First-principles data

Y2Co4AlGa3 (space group Amm2), on the lattice of Y2Rh4AlGa3 by PBEsol (remark: without LO-TO splitting) → top optical phonon 331 cm⁻¹
WTi (space group P4/nmm) by r²SCAN → lowest optical phonon at the zone centre (negative if imaginary) 126.6 cm⁻¹
MgScRh (space group I4mm) by PBEsol → energy of formation -0.57 eV per atom
In3PSb2 (space group I-4m2) by HSE06 → energy of formation -0.22 eV per atom
Pb3Ca2O8 (space group C2/m), at 5 GPa by PBEsol → static permittivity 11.1
InCuPdHf (space group F-43m) by SevenNet-l3i5 (machine-learned potential) → lowest optical phonon at the zone centre (negative if imaginary) 94.79 cm⁻¹
Nb2LuLaS8 (space group I-4) by PBEsol → mean electron mass 1.16 electron masses
Ga2S3 (space group Imm2), +1% biaxial strain in the (001) plane by HSE06 → theoretical smallest direct gap 2.735 eV [experiment: unstrained Ga2S3 (Cc): band gap = 3.2 eV]
cinnabar (HgS) (space group P3221), +1.5% shear, axes [0001] and [1-100] by LDA → lowest optical phonon at the zone centre (negative if imaginary) 40.83 cm⁻¹
Cu2SbTe (space group P-6m2) by HSE06 → theoretical band gap 0.00 eV
NaCsS (space group P4/nmm) by r²SCAN → volume 30.2 Å³ per atom [experiment: volume = 30.43 Å³/atom (diffraction)]
Zn2Cd3S4Te (space group Imm2) by SevenNet-l3i5 (machine-learned potential) → shear modulus (Hill average) 17.86 GPa, Young's modulus (Hill average) 48.20 GPa, highest zone-centre vibration of the computed cell 285.0 cm⁻¹, Poisson's ratio (Hill average) 0.349, longitudinal speed of sound in a polycrystal 4.022 km/s, transverse speed of sound in a polycrystal 1.937 km/s
Zr3C2 (space group R-3m) by rev-vdW-DF2 → density of states within about 0.2 eV of the Fermi level 0.416 states/eV per atom
PdTi2B2 (space group Cmmm) by SevenNet-0 (machine-learned potential) (remark: doubtful: it relaxed to a cell whose proportions differ from the given one's by over 8%) → bulk modulus 166 GPa
HgMgC4N4S4 (space group I-4), using the CdHgC4N4S4 cell parameters by LDA (remark: doubtful: it relaxed to a cell whose proportions differ from the given one's by over 8%) → theoretical smallest direct gap 2.559 eV
ZnPbNa2F6 (space group Fm-3m) by PBEsol → theoretical smallest direct gap 3.958 eV
SnNi3 (space group I4/mmm) by r²SCAN → density 9.741 g/cm³, mean distance to the nearest neighbour 2.583 Å, lattice constant a 3.774 Å, lattice constant c 7.054 Å, shortest distance from Sn to another atom 2.583 Å
YInO2S (space group P4mm) by r²SCAN → energy of formation -2.49 eV per atom
TiTlAuAg2S4 (space group P-42m) by PBEsol → energy of formation -0.52 eV per atom
Pd4LuLaBa2P4 (space group C2/m) by HSE06 → volume 21.8 Å³ per atom
CuLu3O6 (space group P-1), +1% strain applied along the [100] axis by HSE06 → longest distance from O to its first shell of neighbours 2.259 Å, mean transverse strain -0.311 %
CaTiCu2Ge (space group I-4m2) by PBEsol → lowest optical phonon at the zone centre (negative if imaginary) 130.2 cm⁻¹, resistivity from phonons at 300 K (in the basal plane) 40.06 μΩ cm, resistivity from phonons at 300 K (along c) 192.8 μΩ cm, electron-phonon coupling constant λ 0.276, electrons' mean free path at 300 K 4.675 nm
Zn3PbS3Te (space group P3m1) by GW (G0W0 from HSE06) → theoretical band gap 1.03 eV
Pd3La4O8 (space group I4/mmm) by PBEsol → theoretical band gap 0.00 eV